Computed values

Crystal & Symmetry & System & Theory & Remark & Calculated largest spacing between adjacent energy levels near the Fermi level [eV] & Calculated electronic gap between occupied and empty levels [eV] & experiment \\
\hline
monoclinic MoSSe & #6 & I at the Se position (I_{Se}) (site 2 of 4), 1 in 8 & LDA & - & 0.442 & 0.000 & MoSSe (P3m1): band gap = 1.96 eV (film, 1 layer, 13 K, scanning tunnelling spectroscopy) \\
H3 Mg1 Rb1 & Pm$\bar{3}$m & substitutional potassium on the rubidium site, substitution level 1/8 & HSE06@PBE & - & 3.377 & 3.377 & - \\
orthorhombic AlGa₂As₃ & #44 & Zn at the Ga position (Zn_{Ga}), 1 in 10 & GGA-PBE & - & 0.714 & 0.000 & - \\
rutile stannic oxide & - & neutral Sn vacancy (V_{Sn}), 24-atom cell & GGA-PBEsol & doubtful: the moment doesn't fit the electron count, so bands are partly filled on this k-mesh & 1.273 & 0.000 & undoped SnO2 (P42/mnm): band gap = 3.54 eV \\
monoclinic ordered Ge₀.₅Si₂.₅N₄ & #6 & C at the N position (C_{N}) (site 8 of 8), 1 in 16 & r²SCAN & - & 2.881 & 1.252 & - \\
monoclinic In₂AlAs₃ & #8 & neutral In-on-Al antisite defect (In_{Al}), 30-atom cell & HSE & - & 0.946 & 0.946 & - \\
hexagonal ordered Ge₁.₅Si₁.₅N₄ & #174 & - & WC & - & 3.140 & 3.140 & - \\
tetragonal STO & #123 & Y at the Sr position (Y_{Sr}), under +1% of biaxial strain in the (001) plane, 1 in 6 & RPBE & - & 2.103 & 0.000 & undoped SrTiO3 (Pm-3m): band gap = 3.2 eV (bulk) \\
cubic copper(I) nitride & #221 & neutral Cu vacancy (V_{Cu}), 32-atom cell & r²SCAN & - & 0.255 & 0.000 & undoped Cu3N (anti-ReO3, Pm-3m): optical gap = 1.92 eV (UV-vis absorption) \\
θ-aluminum oxide & - & neutral O vacancy (V_{O}) (site 3 of 3), 30-atom cell & LDA & - & 3.261 & 3.261 & undoped Al2O3 (θ, C2/m): band gap = 7.4 eV \\
orthorhombic HfSn₃O₈ & #47 & - & GGA-PBEsol & - & 1.551 & 1.551 & - \\
orthorhombic tridymite (silicon dioxide) & #20 & neutral O vacancy (V_{O}) (site 3 of 3), 36-atom cell & GGA-PBEsol & - & 5.417 & 5.417 & undoped SiO2 (phase not stated): band gap = 9.0 eV (300 K) \\
B-tantala & #15 & - & HSE06@PBE & - & 5.009 & 5.009 & Ta2O5 (phase not stated): band gap = 4.0 eV (approximate) \\
baddeleyite-type titania & #14 & Zr at the Ti position (Zr_{Ti}), 1 in 8 & PBE0 & - & 4.631 & 4.631 & undoped TiO2 (phase not stated): band gap = 3.03 eV (0 K, direct) \\
monoclinic TaNbO₅ & #6 & - & HSEsol & - & 3.049 & 3.049 & - \\
tetragonal Na₆AsPS₈ & #81 & - & HSE06@PBE & - & 2.844 & 2.844 & - \\